Task: estimate the TPSS result for V2CN [P3m1, #156] (on the lattice of Ta2CN).
Answer: magnetic moment 0.75 μB/atom

Task: estimate the DFT-PBEsol result for intermetallic Ta3Nb [Cmcm, #63].
Answer: formation energy 0.00 eV/atom

Task: estimate the DFT-r2SCAN result for intermetallic MnGa [P2_13, #198] (at 10 GPa) (remark: without LO-TO splitting).
Answer: highest zone-center phonon 293 cm-1

Q: What does r²SCANh give for Cs2AlH5 (cesium aluminum hydride) [P4/mmm, #123]?
A: The volume is 19.8 Å³/atom.

Q: What does PET-MAD-S 1.6 (machine-learned potential) give for ScHfAu4 [P4/mmm]?
A: The formation energy is -0.72 eV/atom.

Task: estimate the DFT-PBEsol result for HgCd4STe4 [R3m, #160] (+1.6% biaxial strain in the (0001) plane).
Answer: lowest optical phonon at the zone centre (negative if imaginary) 18.28 cm⁻¹

Q: What does DFT-HSE06 give for greenockite (CdS)?
A: The theoretical smallest direct gap is 2.184 eV.
As measured, it has a band gap of 2.42 eV.

Q: What does DFT-PBEsol give for intermetallic Sc3Ir2Ag [Cmmm, #65] (on the lattice of Sc3Ir2Cu)?
A: The density of states within about 0.2 eV of the Fermi level is 0.520 states/eV per atom, the Drude plasma energy (mean over directions) is 5.089 eV and the resistivity times mean free path, ρλ (mean over directions) is 11.07 10⁻¹⁶ Ω m².